Calculated properties

## PbS2 (space group P63mc)
DFT-r2SCAN results
theoretical Eg^dir: 0.548 eV

## SiSe2 (space group Ibam), -0.75% uniaxial strain along [100]
SCAN0 results
theoretical Eg^dir: 4.039 eV

## GeAsS3 (space group C2/m), on the lattice of SiAsS3
DFT-HSE06 results
theoretical Eg^dir: 2.344 eV
median energy of optical transitions: 4.881 eV

## LaSiTe3 (space group P-31m)
r2SCAN+rVV10 results
theoretical Eg^dir: 1.340 eV

## AlGa4PAs4 (space group R3m)
DFT-HSE06 results
theoretical Eg^dir: 1.738 eV

## Al4SiO8 (space group C2/m), ε_biax = -2.4% in the (001) plane
DFT-HSE06 results
theoretical Eg^dir: 7.091 eV
strain energy: 14.97 meV/atom
average in-plane stress (tensile positive): -10.09 GPa
experiment: unstrained Al4SiO8 (mullite, Pbam): band gap = 7.7 eV (single crystal, electron energy loss)

## SbO2IF8 (space group P21/c), at 4 GPa
DD-PBE0 results
theoretical Eg^dir: 7.082 eV

## Ru2GeSi (space group P2_1), ε_biax = +1.2% in the (010) plane
GW (G0W0@PBE) results
remark: doubtful
theoretical Eg^dir: 0.379 eV
experiment: unstrained RuSi0.5Ge0.5 (alloy, P213): band gap = 0.2 eV (electrical transport)